Calculated properties

According to DFT-r2SCAN, BaIrF6 (space group R-3m) (-1.5% biaxial strain in the (11-20) plane) (remark: doubtful: the cells may be in different spin or electronic states, so their differences needn't come from the stated change) has a highest spin magnetic moment among all atomic sites of 0.595 Bohr magnetons, an energy difference ΔE with respect to the unstrained lattice of -13.30 meV per atom and an avg. in-plane stress (+ = tension) of -1.684 GPa.
According to rVV10, Mg$_{2}$MnI$_{6}$ (space group C2/m) (in the Mg$_{2}$CaI$_{6}$ lattice) has a highest spin magnetic moment among all atomic sites of 4.551 Bohr magnetons.
At the RS-DDH level, K2MnCl4Br2 (space group I4/mmm) shows a highest spin magnetic moment among all atomic sites of 3.316 Bohr magnetons.
According to DFT-HSE06, V$_{3}$O$_{4}$ (space group I4/mmm) (in the Ti$_{3}$O$_{4}$ lattice) (remark: doubtful) has a highest spin magnetic moment among all atomic sites of 2.087 Bohr magnetons.
At the DFT-r2SCAN level, Cu2CoSnSe4 (space group I-42m) shows a highest spin magnetic moment among all atomic sites of 2.109 Bohr magnetons.
According to TASK, CsScMnCl$_{6}$ (space group P312) has a highest spin magnetic moment among all atomic sites of 4.640 Bohr magnetons.
At the SOGGA11-X level, VSeBr (space group P21/m) shows a highest spin magnetic moment among all atomic sites of 2.184 Bohr magnetons.
According to SOGGA, Ba$_{2}$OsBiO$_{6}$ (space group R$\bar{3}$) (+0.75% strain applied along the [1$\bar{1}$00] axis) (remark: not the ground state) has a highest spin magnetic moment among all atomic sites of 1.975 Bohr magnetons, an energy difference ΔE with respect to the unstrained lattice of -0.141 meV per atom and a uniaxial tensile stress (negative in compression) of 0.399 GPa.
According to HISS, TiV2S4Se2 (space group P-3m1) has a highest spin magnetic moment among all atomic sites of 1.679 Bohr magnetons.
According to r2SCAN+D3(BJ), α-AuO$_{2}$F$_{6}$ (under 1 GPa pressure) has a highest spin magnetic moment among all atomic sites of 0.338 Bohr magnetons.
According to DFT-r2SCAN, CaVO3 (space group R3c) (on the lattice of CaNbO3) has a highest spin magnetic moment among all atomic sites of 0.824 Bohr magnetons.
According to DFT-r2SCAN, Ba2MnTeO6 (space group Fm-3m) (+1.5% biaxial strain in the (001) plane) (remark: not the ground state) has a highest spin magnetic moment among all atomic sites of 4.320 Bohr magnetons, an energy difference ΔE with respect to the unstrained lattice of 3.566 meV per atom and an avg. in-plane stress (+ = tension) of 2.643 GPa. As measured, unstrained Ba2MnTeO6 (Fm-3m) has an ordered moment of 4.34 μB (for Mn, 2.1 K, neutron powder diffraction).
According to DFT-HSE06, BaMnWO$_{6}$ (space group P312) (-2% strain applied along the [11$\bar{2}$0] axis) has a highest spin magnetic moment among all atomic sites of 2.748 Bohr magnetons, an energy difference ΔE with respect to the unstrained lattice of 2.799 meV per atom and a uniaxial tensile stress (negative in compression) of -3.056 GPa.
According to SCAN, LaFeF$_{6}$ (space group Fm$\bar{3}$m) (-1.6% biaxial strain parallel to (110)) has a highest spin magnetic moment among all atomic sites of 4.306 Bohr magnetons.
According to DFT-PBEsol, GdGa$_{3}$O$_{6}$ (space group R3) (-2.4% strain applied along the [0001] axis) has a highest spin magnetic moment among all atomic sites of 6.830 Bohr magnetons, an energy difference ΔE with respect to the unstrained lattice of 3.837 meV per atom and a uniaxial tensile stress (negative in compression) of -4.758 GPa.
At the DFT-PBEsol level, Fr2MoAuI6 (space group Fm-3m) shows a highest spin magnetic moment among all atomic sites of 2.390 Bohr magnetons.